Simulation summary

CoBr2 in Pna21 by HSE06 -> calculated smallest direct gap 3.89 eV [observed: CoBr2 (P-3m1): band gap = 3.0 eV (film, 1 layer, scanning tunnelling spectroscopy)]
SrMnF6 in R-3 by r²SCAN+U -> calculated smallest direct gap 3.96 eV
CoO2H in Pbcn, without spin polarization by r²SCAN+rVV10 -> calculated smallest direct gap 1.53 eV
MoBr3 in R-3c by HSE06+D3 -> calculated smallest direct gap 2.34 eV, density 5.56 g/cm^3 [observed: MoBr3 (phase not stated): density = 4.89 g/cm³]
Li3Y2InF12 in P2/c by HSE06 -> calculated smallest direct gap 6.94 eV
GaP3N6 in Pna2_1 by r²SCAN+rVV10 -> calculated smallest direct gap 3.31 eV
ScSnSbS5 in P2_1/m by r²SCAN+rVV10 -> calculated smallest direct gap 1.16 eV
CuMnRhO4 in Imma by HSE06 -> calculated smallest direct gap 0.83 eV
LiGaO2 in I-42d by HSE06 -> calculated smallest direct gap 5.11 eV [observed: LiGaO2 (orthorhombic, Pna21): band gap = 5.6 eV]
Fe2PdS4 in P2_1/c by HSE06+D3 -> calculated smallest direct gap 2.32 eV, density 4.35 g/cm^3
ScBN2 in I-42d by HSE06 -> calculated smallest direct gap 2.47 eV
TbInSiO5 in P-1 by r²SCAN+rVV10 (remark: 4f levels left out) -> calculated smallest direct gap 3.37 eV
CaIrO4 in Pbcn by HSE06 -> calculated smallest direct gap 2.08 eV
CrVF7 in P-1 by r²SCAN+U+rVV10 -> calculated smallest direct gap 1.29 eV
FeMoF6 in P2/c by r²SCAN+U -> calculated smallest direct gap 1.27 eV
Tl4SnS3 in P2_1/c by r²SCAN+rVV10 -> calculated smallest direct gap 1.06 eV